* ZrPtS2Se2 in P-3m1: PBE+D3(BJ) cell length a 3.660 Å, c 21.71 Å, mass density 6.704 g/cm3, mean nearest-neighbour distance 2.533 Å, distance from selenium to the closest atom in its first coordination shell 2.490 Å, distance from Se to its farthest first-shell neighbor 2.675 Å
* Ag2SiTeO6 in R3, +3.6% (0001) biaxial strain: DFT (LDA) cell length a 5.147 Å, c 15.92 Å, mass density 6.376 g/cm3, mean nearest-neighbour distance 1.936 Å, distance from silicon to the closest atom in its first coordination shell 1.812 Å, distance from Si to its farthest first-shell neighbor 1.841 Å
* Ga4Al4P7As in P3m1, -0.5% axial strain in the [0001] direction: DFT-PBEsol cell length a 3.870 Å, c 25.32 Å, mass density 3.432 g/cm3, mean nearest-neighbour distance 2.364 Å, distance from phosphorus to the closest atom in its first coordination shell 2.352 Å, distance from P to its farthest first-shell neighbor 2.371 Å
* niobium vanadium oxide (NbVO5) in Pmn21, -2% axial strain in the [010] direction: DFT-r2SCAN cell length a 3.708 Å, b lattice parameter 3.925 Å, c 12.41 Å, mass density 4.117 g/cm3, mean nearest-neighbour distance 1.771 Å, distance from niobium to the closest atom in its first coordination shell 1.784 Å
* silver copper gallium selenide (AgCuGa2Se4) in I-4: DFT-PBEsol cell length a 5.727 Å, c 11.17 Å, mass density 5.683 g/cm3, mean nearest-neighbour distance 2.431 Å, distance from gallium to the closest atom in its first coordination shell 2.427 Å, distance from Ga to its farthest first-shell neighbor 2.441 Å
* cubic sodium metatantalate, at p = 8 GPa: DFT (LDA) cell length a 3.871 Å, mass density 7.213 g/cm3, mean nearest-neighbour distance 2.096 Å, shortest interatomic distance involving Ta 1.935 Å; vs lab value: NaTaO3 (perovskite type, Pnma) at ambient pressure: density = 7.119 g/cm³ (X-ray cell volume); NaTaO3 (perovskite, Pm-3m) at ambient pressure: a = 3.89 Å (cubic perovskite cell)
* LiLaVAs2 in Pmmm, +2.4% biaxial strain in the (100) plane: DFT-PBEsol cell length a 3.984 Å, b lattice parameter 4.225 Å, c 5.868 Å, mass density 5.827 g/cm3, mean nearest-neighbour distance 2.684 Å, distance from arsenic to the closest atom in its first coordination shell 2.527 Å
* HfTi3S4O4 in Cmmm: DFT-PBE cell length a 6.691 Å, b lattice parameter 8.635 Å, c 6.265 Å, mass density 4.719 g/cm3, mean nearest-neighbour distance 2.141 Å
* InAlPAs in R3m: DFT-r2SCAN cell length a 4.090 Å, c 40.23 Å, mass density 4.234 g/cm3, mean nearest-neighbour distance 2.466 Å
* MoRu intermetallic in P-6m2, -0.8% (0001) biaxial strain: DFT-PBEsol cell length a 2.718 Å, c 4.423 Å, mass density 11.56 g/cm3, mean nearest-neighbour distance 2.712 Å, distance from molybdenum to the closest atom in its first coordination shell 2.712 Å, distance from Mo to its farthest first-shell neighbor 2.718 Å
* yttrium scandium oxide (YSc3O6) in R3: DFT-PBE cell length a 5.473 Å, c 14.48 Å, mass density 4.242 g/cm3, mean nearest-neighbour distance 2.091 Å, distance from oxygen to the closest atom in its first coordination shell 2.063 Å, distance from O to its farthest first-shell neighbor 2.378 Å
* AlSc2N3 in Immm, +1% uniaxial strain along [001]: DFT-PBE cell length a 3.084 Å, b lattice parameter 4.450 Å, c 9.329 Å, mass density 4.123 g/cm3, mean nearest-neighbour distance 2.150 Å, distance from scandium to the closest atom in its first coordination shell 2.184 Å
* ordered W0.5Mo1.5N in Imm2: DFT-PBEsol cell length a 4.181 Å, b lattice parameter 4.208 Å, c 8.123 Å, mass density 11.61 g/cm3, mean nearest-neighbour distance 2.098 Å, distance from tungsten to the closest atom in its first coordination shell 2.086 Å
* erbium cobalt chromium germanide (Er2Co3CrGe4) in P-4m2: DFT-PBE cell length a 3.951 Å, c 10.31 Å
* D023 ZrAl3 in I4/mmm, +1% biaxial strain in the (001) plane: DFT-PBEsol cell length a 4.025 Å, c 17.11 Å, mass density 4.128 g/cm3, mean nearest-neighbour distance 2.847 Å, distance from aluminum to the closest atom in its first coordination shell 2.846 Å, distance from Al to its farthest first-shell neighbor 3.018 Å; vs lab value: unstrained ZrAl3 (D0_23, I4/mmm): a = 4.01, c = 17.3 Å; unstrained ZrAl3 (I4/mmm): density = 4.098 g/cm³ (X-ray density)
* RuCoAl2 in P4/mmm, P4/mmm order with 33% unlike pairs: DFT-PBEsol cell length a 2.911 Å, c 5.799 Å, mass density 7.229 g/cm3, mean nearest-neighbour distance 2.504 Å
* SrNiSnH in P4/nmm: DFT (LDA) cell length a 4.277 Å, c 7.910 Å, mass density 6.105 g/cm3, mean nearest-neighbour distance 2.459 Å, distance from nickel to the closest atom in its first coordination shell 2.471 Å, distance from Ni to its farthest first-shell neighbor 2.471 Å
* L10 FeNi in P4/mmm, +1% (001) biaxial strain: DFT-PBEsol cell length a 2.498 Å, c 3.489 Å, mass density 8.736 g/cm3, mean nearest-neighbour distance 2.482 Å, distance from iron to the closest atom in its first coordination shell 2.482 Å, distance from Fe to its farthest first-shell neighbor 2.498 Å; vs lab value: unstrained FeNi (tetrataenite, P4/mmm): a = 2.533, c = 3.582 Å (X-ray diffraction), density = 8.275 g/cm³ (calculated from cell)
* LaIrGe3 in I4mm, +1% biaxial strain in the (001) plane: DFT-r2SCAN cell length a 4.493 Å, c 10.01 Å, mass density 9.026 g/cm3, mean nearest-neighbour distance 2.605 Å, distance from lanthanum to the closest atom in its first coordination shell 3.271 Å, distance from La to its farthest first-shell neighbor 3.558 Å; vs lab value: unstrained LaIrGe3 (I4mm): a = 4.434 Å (single crystal, 300 K, single-crystal X-ray diffraction)
* lanthanum scandium tantalum oxide (LaScTa2O8) in Cm, +0.75% (001) biaxial strain: DFT-PBEsol cell length a 15.06 Å, b lattice parameter 3.918 Å, c 5.472 Å, mass density 6.948 g/cm3, mean nearest-neighbour distance 1.981 Å, distance from tantalum to the closest atom in its first coordination shell 1.830 Å
* Pt2Mo-type MoNi2 in Immm, -1% (001) biaxial strain: DFT-PBEsol cell length a 2.564 Å, b lattice parameter 3.577 Å, c 7.677 Å, mass density 10.06 g/cm3, mean nearest-neighbour distance 2.526 Å, distance from nickel to the closest atom in its first coordination shell 2.522 Å
* Cd4SSe2Te in P3m1, +1% (0001) biaxial strain: DFT-r2SCAN cell length a 4.416 Å, c 14.14 Å, mass density 5.337 g/cm3, mean nearest-neighbour distance 2.649 Å, distance from tellurium to the closest atom in its first coordination shell 2.780 Å, distance from Te to its farthest first-shell neighbor 2.843 Å
* scandium copper gallium oxide (ScCu2GaO4) in P-3m1, at p = 6 GPa: DFT-PBEsol cell length a 3.039 Å, c 11.35 Å, mass density 5.594 g/cm3, mean nearest-neighbour distance 1.866 Å, distance from oxygen to the closest atom in its first coordination shell 1.805 Å, distance from O to its farthest first-shell neighbor 2.006 Å
* lead mercury tin telluride (Pb2HgSn2Te5) in P4mm, -1% (001) biaxial strain: DFT-r2SCAN (remark: doubtful: the k-mesh, or the interpolation on it, may be too coarse) cell length a 4.404 Å